Computed values

formula  symmetry  system  theory  remark  result  observed
ZnAg₂Ti₂F₁₄  C2/m  -  SevenNet-l3i5 (machine-learned potential)  -  heat of formation -2.52 eV/atom  -
NiPt₅Co₄  P2/m  -  PET-OMat-S (machine-learned potential)  without LO-TO splitting  ω_max(Γ) 237 cm-1  -
MnPtNi2  P4/mmm  -  PBEsol  -  elastic tensor component C13 165.6 GPa; elastic tensor component C33 300.2 GPa; elastic tensor component C44 142.5 GPa; max. atomic spin moment ms 3.302 μ_B; MCA energy (positive for easy-axis anisotropy) 0.649 meV/atom; E_MCA/V (easy axis positive) 8.585 MJ/m³  -
CoPtO₂ delafossite  -  ε_[0001] = +1.5%, uniaxial  r²SCAN  -  unit-cell parameter a 2.814 Å; c 18.09 Å; calculated density 11.48 g/cm³; mean NN distance 1.934 Å; shortest bond length from O to its first coordination sphere 1.904 Å; d_max from O to its first coordination shell 2.024 Å  unstrained CoPtO2 (delafossite, R-3m): a = 2.82, c = 17.8 Å
Al₃Ag₃Co  R3m  -  PET-OMat-S (machine-learned potential)  -  average volume per atom 15.9 Å³/atom  -
bismuth monotelluride (BiTe)  Fm3̄m  (001)-plane biaxial strain: +0.75%  PET-OMat-S (machine-learned potential)  -  elastic strain energy 0.994 meV/atom; mean biaxial stress (tension positive) 0.579 GPa  -
FeScLa₂O₆  P6̄m2  -  MS2  -  electron effective mass m* 0.68 m₀  -
NiPd₄Co₃  Pmm2  ε_[010] = +1%, uniaxial  PET-OMat-S (machine-learned potential)  -  average volume per atom 13.3 Å³/atom  -